{"compound": "GaTa", "space_group": "Cmmm", "method": "DFT-r2SCAN", "formation enthalpy [eV/atom]": -0.17}
{"compound": "cementite-type CCo3", "lab value": "formation enthalpy = 16.511 kJ/mol (298 K)", "method": "DFT-r2SCAN", "formation enthalpy [eV/atom]": 0.23}
{"compound": "Hf5N6Sc", "space_group": "C2/m", "method": "DFT-r2SCAN", "formation enthalpy [eV/atom]": -2.00}
{"compound": "W2B", "space_group": "I4/mcm", "lab value": "formation enthalpy = -87 kJ/mol (single crystal)", "method": "DFT-r2SCAN", "formation enthalpy [eV/atom]": -0.27}
{"compound": "C4SiTi6", "space_group": "Cmcm", "method": "DFT-r2SCAN", "formation enthalpy [eV/atom]": -0.95}
{"compound": "C2FeSc2", "space_group": "C2/m", "method": "DFT-r2SCAN", "formation enthalpy [eV/atom]": -0.45}
{"compound": "Ni3Te2", "space_group": "P21/m", "method": "r²SCAN+rVV10", "formation enthalpy [eV/atom]": -0.16}
{"compound": "tsumoite (BiTe)", "lab value": "formation enthalpy = -34 kJ/mol (298 K, EMF of concentration cells)", "method": "DFT (LDA)", "formation enthalpy [eV/atom]": -0.18}
{"compound": "C2HfTa", "space_group": "R-3m", "method": "DFT-r2SCAN", "formation enthalpy [eV/atom]": -0.93}
{"compound": "Hf3NiSi3", "space_group": "C2/m", "method": "DFT-r2SCAN", "formation enthalpy [eV/atom]": -0.89}
{"compound": "La4PS3", "space_group": "I4/mmm", "method": "DFT-r2SCAN", "formation enthalpy [eV/atom]": -2.32}
{"compound": "La2O7Sn2", "space_group": "P21/c", "lab value": "La2O7Sn2 (Fd-3m): formation enthalpy = -3091 kJ/mol, or -2.912 eV/atom (drop solution calorimetry with the oxides' enthalpies)", "method": "DFT-r2SCAN", "formation enthalpy [eV/atom]": -2.60}
{"compound": "Mg2Si2AsP3", "space_group": "C2", "method": "DFT-r2SCAN", "formation enthalpy [eV/atom]": -0.50}
{"compound": "Fe2Ni3", "space_group": "C2/m", "method": "DFT-r2SCAN", "formation enthalpy [eV/atom]": -0.07}
{"compound": "Ir5Rh3", "space_group": "P4/mmm", "method": "DFT-r2SCAN", "formation enthalpy [eV/atom]": -0.02}
{"compound": "rocksalt CTh", "lab value": "formation enthalpy = -29.6 kcal/mol (298.15 K, combustion calorimetry)", "method": "DFT-r2SCAN", "formation enthalpy [eV/atom]": -0.41}